DFT results

Formula  Symmetry  Case  Functional  Remark  Result  observed
GaIn$_3$Se$_3$S  -  neutral V$_\text{Se}$ (site 3 of 3) in a sheet, 32-atom host supercell  r2SCAN+D3(BJ)-ATM  doubtful  VBM depth below vacuum 5.78 eV  -
β-lutetium disilicate  -  H$_\text{O}$ (site 3 of 3), substituted fraction x = 1/28  HSE06  -  cell length a 6.809 Å; unit cell dimension b 8.792 Å; unit cell dimension c 4.724 Å; mean separation between the doped site and its nearest neighbour (NN) 1.795 Å; change in average atomic volume -0.589 %  -
WNbTa$_6$C$_4$N$_4$  Fmm2  -  PBEsol  -  volume 10.8 Å³/atom  -
Ta3Mn3Co3Al2Ga  Imm2  -  MACE-MPA-0 (machine-learned potential)  -  ΔE$_f$ -0.35 eV per atom  -
V$_5$B$_6$  Cmmm  -  r2SCAN  -  cell length a 2.965 Å; unit cell dimension b 21.13 Å; unit cell dimension c 3.030 Å  a = 2.974 Å (quoted experiment, on the paper's own axes)
orthorhombic BeSiN2  Pna21  (010) surface, 11.5 Å film  HSE06  -  calculated lowest direct bandgap 4.985 eV  -
NiFeSr$_2$O$_6$  Fm$\bar{3}$m  Mn$_\text{Fe}$, substituted fraction x = 1/4  HSE06  doubtful: it includes the strain energy of another functional's geometry  substitution energy -0.69 eV  -
HfCaLi$_2$F$_8$  I$\bar{4}$  neutral Hf$_\text{i}$, 24-atom host supercell  MS1  doubtful: differences from other cells or methods may come from unequal k-meshes, smearings or other settings  maximum local spin moment 0.605 μB  -
CuNa$_5$O$_2$Te  P4/mmm  As$_\text{Te}$, substituted fraction x = 1/4  PBEsol  doubtful: two programs disagree under PBEsol  total magnetization of the cell 0.334 μB  -
Ni$_2$CoFe(11$\bar{2}$0) surface  P$\bar{3}$m1  3.7-Å-thick slab  EV93  -  work function 3.77 eV  -
Sn$_2$Cu$_9$Mg  R$\bar{3}$m  Zn$_\text{Cu}$ (site 1 of 3), 11.1% Zn doping  r2SCAN  -  change in average atomic volume 2.031 %  -
Sn2S3  P21/m  sheet, 2 layers  LDA  -  VBM depth below vacuum 5.70 eV  Sn2S3 (Pnma): ionisation energy = 4.66 eV (single crystal, XPS valence band edge and secondary electron cutoff)
Rb2Mn3Se4  Ibam  neutral Rb interstitial, 36-atom cell  PBEsol  not the ground state  total magnetization of the cell 59 μB; maximum local spin moment 4.292 μB  -
Rh$_3$Y$_2$Si  R$\bar{3}$m  -  r2SCAN  -  cell length a 5.553 Å; unit cell dimension c 11.60 Å  -
h-yttrium indate  -  -  r2SCAN  -  ΔE$_f$ -2.86 eV per atom  -
In$_2$PdPtBa(100) surface  P4/nmm  4.7-Å-thick slab  r2SCAN  -  work function 2.86 eV  -
Ag$_6$SrBa$_2$  P$\bar{3}$1m  neutral C$_\text{i}$, 27 atoms per supercell, pure elements as reference  r2SCAN+D3(BJ)-ATM+SOC  doubtful: it includes the strain energy of another functional's geometry  formation energy 3.25 eV  -
Zn$_2$HgCdSe$_4$  P1  In$_\text{Zn}$ (site 2 of 2), substituted fraction x = 1/8  HSE06  doubtful: it includes the strain energy of another functional's geometry  substitution energy 1.24 eV  -
AlNiCoNb(110) surface  F$\bar{4}$3m  4.2-Å-thick slab  PET-OMat-S (machine-learned potential)  -  surface energy γ 1.79 J/m2  -
RhRuTe$_4$  P2$_1$/c  -  r2SCAN+SOC  -  density of states within about 0.4 eV of the Fermi energy 0.523 states/eV per atom  -
tritin tetraoxide(100) surface  Pbam  10.9-Å-thick slab  r2SCAN  doubtful: it includes the strain energy of another functional's geometry  surface energy γ 0.32 J/m2  -
Co$_5$ZrHf$_4$(101) surface  P4/mmm  9.2-Å-thick slab  r2SCAN  -  magnetic moment 0.43 μB per atom  -
MoRhCo2  P3m1  (11-20) surface, 8.0 Å film  r2SCAN+rVV10  -  work function 4.36 eV  -
MoPt6Ni5  -  (001) film, about 11 Å thick ({110} on the underlying tetragonal axes), with Co for the outermost Ni  r2SCAN  -  calculated bandgap energy 0.00 eV  -